First-principles data

Formula, Space group, System, Theory, Remark, Result, experiment
Zr4PbSiN2, P2/m, -, DFT (PBEsol), -, bulk elastic modulus 149 GPa, -
Cd3MgS2Se2, Cmmm, +1% uniaxial strain along [010], r2SCAN meta-GGA, -, cell parameter a 7.825 Å; lattice parameter b 11.14 Å; lattice constant c 3.902 Å; theoretical density 5.701 g/cm^3; average distance from each atom to its closest neighbor 2.740 Å; shortest Mg–neighbor distance in the first coordination shell 2.695 Å, -
Pb3SiC, Cm, -, DFT (PBEsol), -, enthalpy of formation 0.77 eV atom⁻¹, -
HfAgZn6, P4/mmm, -, BEEF-vdW, -, calculated energy gap 0.00 eV, -
BaAgSbO4, P-42c, -, TASK, -, reflectivity R(λ = 589 nm) 6.563 %; n at 589 nm 1.689; extinction coefficient k at 589 nm 0.000; n at 193 nm 1.467; extinction coefficient k at 193 nm 0.322, -
Ru4CoIr7, C2, -3.6% uniaxial strain along [010], HSE06 hybrid DFT, -, calculated energy gap 0.00 eV, -
TaAg3, I4/mmm, on the lattice of TaPd3, r²SCAN+SOC, -, D(E) averaged from about 0.2 eV below to about 0.2 eV above EF 0.646 states/eV per atom; average vF 3.500 10⁵ m/s, -
KNaAl2Ge2, P4mm, -, PET-OMAD-S (machine-learned potential), without LO-TO splitting, top zone-centre optical mode 315 cm^-1, -
TiCo4Al3, P4/mmm, +1.2% biaxial strain in the (110) plane, PET-OMat-S (machine-learned potential), -, energy relative to the unstrained structure 3.278 meV atom⁻¹; average in-plane stress (σxx + σyy)/2 (tensile > 0) 3.544 GPa, -
MgB4, Pnma, -, HSE06 hybrid DFT, -, cell parameter a 5.450 Å; lattice parameter b 4.373 Å; lattice constant c 7.406 Å; theoretical density 2.542 g/cm^3; average distance from each atom to its closest neighbor 1.832 Å; shortest B–neighbor distance in the first coordination shell 1.680 Å, "a = 5.464, b = 4.428, c = 7.472 Å (diffraction, on the paper's own axes), density = 2.495 g/cm³ (pycnometry)"
Ti2W2Cu3, P3m1, -, HISS, -, calculated energy gap 0.00 eV, -
HgGeTe, P3m1, -, HSE06 hybrid DFT, -, calculated energy gap 0.00 eV, -
SrGeSe2, Pmc21, on the lattice of SrSnSe2, DFT (PBEsol), -, CBM effective mass 0.36 m₀, -
RhNiCu3Al5, P4mm, +2% biaxial strain in the (100) plane, SevenNet-0 (machine-learned potential), -, energy relative to the unstrained structure 1.331 meV atom⁻¹; average in-plane stress (σxx + σyy)/2 (tensile > 0) 0.317 GPa, -
CuMo7, P4/mmm, -, TPSS, -, calculated energy gap 0.00 eV, -
Li3TaO4, I-43m, -, DD-RSH-CAM, -, calculated energy gap 7.58 eV, "Li3TaO4 (alloy, Fm-3m): band gap = 4.65 eV"
cubic perovskite BaTiO3, -, at 16 GPa, r2SCAN meta-GGA, -, average volume per atom 11.9 Å³/atom, BaTiO3 (Pm-3m) at ambient pressure: volume = 12.86 Å³/atom (diffraction)
LuCo2As2, I4/mmm, -, HSE03, -, average volume per atom 15.3 Å³/atom, -
Tl4C2Te5Se, C2, -, GLLB-SC, doubtful, CBM effective mass 0.74 m₀, -
Pt5Ni2, I4/mmm, -, PBEsol+DMFT, -, maximum PM-phase persistent d-shell moment 0.352 μB; maximum instantaneous local moment of a d shell 1.042 μB; quasi-particle mass in units of the bare band mass 1.425, -
Mg3Cd2Zn3Se8, Cm, at 12 GPa, DFT (PBEsol), -, CBM effective mass 0.14 m₀, -
YMnFeSi2, F222, at 6 GPa, DFT (PBEsol), -, D(E) averaged from about 0.4 eV below to about 0.4 eV above EF 0.740 states/eV per atom; spin polarization P close to the Fermi level -34.48 %; largest on-site spin moment 1.742 μB, -
Bi4S3, R-3m, -, r²SCAN+D3(BJ), -, theoretical density 7.733 g/cm^3; average distance from each atom to its closest neighbor 2.854 Å; cell parameter a 4.161 Å; lattice constant c 80.07 Å; mean first-shell distance ⟨R⟩ for the Bi site 2.911 Å, "Bi4S3 (ikunolite, R-3m): density = 7.97 g/cm³"
Heusler NbCo2Al, -, -, HSE06 hybrid DFT, -, D(E) averaged from about 0.2 eV below to about 0.2 eV above EF 0.169 states/eV per atom; spin polarization P close to the Fermi level 60.12 %; largest on-site spin moment 1.356 μB, ordered moment = 0.67 μB (for Co)